DFT results

1. hexagonal InTe (P63/mmc, no. 194), -1.2% (0001) biaxial strain: PBE+D3(BJ) unit-cell parameter a 4.260 Å, lattice parameter c 17.66 Å, ρ 5.802 g/cm³, mean nearest-neighbour (NN) spacing 2.815 Å, shortest Te nearest-neighbour distance 2.848 Å, maximum first-shell Te–neighbour separation r_max 2.848 Å [experiment: unstrained InTe (tetragonal, I4/mcm): density 6.29 g/cm³]
2. cubic LiAu3 (Pm-3m, no. 221): PBEsol bulk elastic modulus 130 GPa
3. MgSnO2 (P42mc): SevenNet-l3i5 (machine-learned potential) relative energy E_rel (reference: Imma ordering) 5.856 meV per atom
4. orthorhombic ordered In0.75Al0.25Sb0.75As0.25 (Pmmm, no. 47), uniaxial strain ε = +1.6% along [100]: LDA density of electronic states g(E) within roughly 0.2 eV on either side of the Fermi level 0.564 states/eV per atom
5. Sc4Al3N7 (Immm), -2.4% biaxial strain in the (001) plane: PBEsol average volume per atom 9.6 Å^3/atom
6. trigonal ordered MoS1.75Se0.25 (P3m1, no. 156), -0.5% (0001) biaxial strain: r2SCAN calculated smallest direct gap 1.430 eV
7. monoclinic ordered CdMnSe0.5Te1.5 (Cm, no. 8), +4.5% (001) biaxial strain: LDA net magnetization 1.25 μ_B/atom
8. cubic LaAlO3, uniaxial strain ε = +1% along [001]: GW (G0W0@PBE) calculated electronic band gap 4.55 eV [experiment: unstrained LaAlO3 (amorphous): band gap 5.6 eV]
9. BaCu (P63/mmc), +3.6% biaxial strain in the (11-20) plane: PBE ε⊥ (normal to the (11-20) plane) -1.559 %
10. cubic Ni2GeO4 (Fd-3m, no. 227), +0.75% (001) biaxial strain: PBEsol0 calculated electronic band gap 4.33 eV
11. monoclinic GeSSe (C2, no. 5), I212121 ordered phase: HSE06 calculated electronic band gap 2.64 eV
12. monoclinic ZrGeSi2O8 (C2, no. 5), C2 chemical order, 50% hetero-pairs: PBEsol ρ 2.818 g/cm³, mean nearest-neighbour (NN) spacing 1.681 Å, unit-cell parameter a 16.61 Å, b-axis length 7.408 Å, lattice parameter c 7.433 Å, lattice parameter β (conventional cell) 116.2 °
13. monoclinic NiWO4 (P2/c, no. 13), NM calculation: r2SCAN unit-cell parameter a 4.518 Å, b-axis length 5.582 Å, lattice parameter c 4.898 Å, ρ 8.241 g/cm³, mean nearest-neighbour (NN) spacing 1.887 Å [experiment: NiWO4 (P2/c): a = 4.599, b = 5.664, c = 4.91 Å (powder X-ray diffraction, on the paper's own axes)]
14. ordered Hf0.5Ti0.5Se2, two-dimensional crystal: HSE06 ionisation energy 5.77 eV
15. β-Y2Si2O7 (C2/m): RPBE (remark: doubtful: it includes the strain energy of another functional's geometry) E_form -3.09 eV atom⁻¹
16. LuIn3 (Pm-3m): PBE density of electronic states g(E) within roughly 0.2 eV on either side of the Fermi level 0.412 states/eV per atom, shear modulus (VRH average) 22.87 GPa, Young's modulus E in the Hill approximation 60.03 GPa, stiffness matrix element C11 81.17 GPa, stiffness matrix element C12 39.42 GPa, stiffness matrix element C44 24.31 GPa